Benchmark for TmCuS2 (Pnma)

Volume: calculated: r2SCAN meta-GGA 19.94 Å³/atom; r2SCAN+rVV10 19.68 Å³/atom; r2SCANh 19.98 Å³/atom | lab: 20.40 Å³/atom (diffraction)